First-principles data

Formula; Space group; expt.; Theory; Remark; Result
tetragonal Tl2PtCl4Br2; I4/mmm; -; PET-MAD-S 1.6 (machine-learned potential); -; "elastic stiffness c44 10.68 GPa; νH 0.300; isotropic aggregate VP 2.142 km s⁻¹; transverse sound velocity vt of the polycrystalline aggregate 1.144 km s⁻¹; ΘD (elastic) 125.5 K"
alpha-quartz GeO2; P3221; "C44 37 GPa (single crystal, Brillouin scattering), longitudinal speed of sound 4.1 km/s (α-quartz, polycrystal), transverse speed of sound 2.55 km/s (α-quartz, polycrystal); GeO2 (amorphous): Poisson's ratio 0.21; GeO2 (tetragonal, P42/mnm): Debye temperature 870 K"; DFT (r2SCAN); -; "elastic stiffness c44 31.94 GPa; νH 0.252; isotropic aggregate VP 4.297 km s⁻¹; transverse sound velocity vt of the polycrystalline aggregate 2.474 km s⁻¹; ΘD (elastic) 342.6 K"
hexagonal LuSeH; P-6m2; -; PET-OMAD-S (machine-learned potential); -; "elastic stiffness c44 54.77 GPa; νH 0.272; isotropic aggregate VP 4.088 km s⁻¹; transverse sound velocity vt of the polycrystalline aggregate 2.288 km s⁻¹; ΘD (elastic) 307.3 K"
hexagonal Co12Ni3Pd; P-6m2; -; PET-OMat-S (machine-learned potential); -; "elastic stiffness c44 74.57 GPa; max. Γ phonon freq. (computed cell) 308.1 cm^-1; energy relative to the composition-weighted average of Co3Ni and Co3Pd in their P-6m2 forms -0.948 meV atom⁻¹; νH 0.274; isotropic aggregate VP 5.606 km s⁻¹; transverse sound velocity vt of the polycrystalline aggregate 3.130 km s⁻¹"
rhombohedral potassium hexafluoroiridate(V); R-3m; -; SevenNet-0 (machine-learned potential); -; "elastic stiffness c44 4.63 GPa; νH 0.405; isotropic aggregate VP 2.174 km s⁻¹; transverse sound velocity vt of the polycrystalline aggregate 0.870 km s⁻¹; ΘD (elastic) 116.2 K"
tetragonal Pt8Ni; I4/mmm; -; MEAM (force field); -; "elastic stiffness c44 81.05 GPa; νH 0.388; isotropic aggregate VP 4.237 km s⁻¹; transverse sound velocity vt of the polycrystalline aggregate 1.813 km s⁻¹; ΘD (elastic) 249.4 K"
rhombohedral Sc3RhPt3; R-3; -; PET-MAD-S 1.6 (machine-learned potential); -; "elastic stiffness c44 17.58 GPa; νH 0.425"
MgCuP; F-43m; -; DFT (PBEsol); -; "elastic stiffness c44 41.89 GPa; νH 0.297; isotropic aggregate VP 5.912 km s⁻¹; transverse sound velocity vt of the polycrystalline aggregate 3.175 km s⁻¹; ΘD (elastic) 418.3 K"
Ti4N3; R-3m; -; MACE-MPA-0 (machine-learned potential); doubtful: the cell is unstable against strain in DFT; "elastic stiffness c44 47.28 GPa; νH 0.319; isotropic aggregate VP 8.110 km s⁻¹; transverse sound velocity vt of the polycrystalline aggregate 4.180 km s⁻¹; ΘD (elastic) 631.6 K"
rhombohedral Ga2Al5P4Sb3; R3m; -; MACE-MPA-0 (machine-learned potential); -; "elastic stiffness c44 28.36 GPa; νH 0.309; empirical-model Hv 4.635 GPa"
trigonal Ba2SrBi2; P-3m1; -; DFT (PBEsol); -; "elastic stiffness c44 13.76 GPa; max. Γ phonon freq. (computed cell) 101.6 cm^-1; energy relative to the composition-weighted average of Sr3Bi2 and Ba3Bi2 in their P-3m1 forms 17.09 meV atom⁻¹; νH 0.314; isotropic aggregate VP 2.638 km s⁻¹; transverse sound velocity vt of the polycrystalline aggregate 1.373 km s⁻¹"
tetragonal Pd3NiCu2; P4/mmm; -; PET-OMat-S (machine-learned potential); -; "elastic stiffness c44 99.37 GPa; νH 0.393"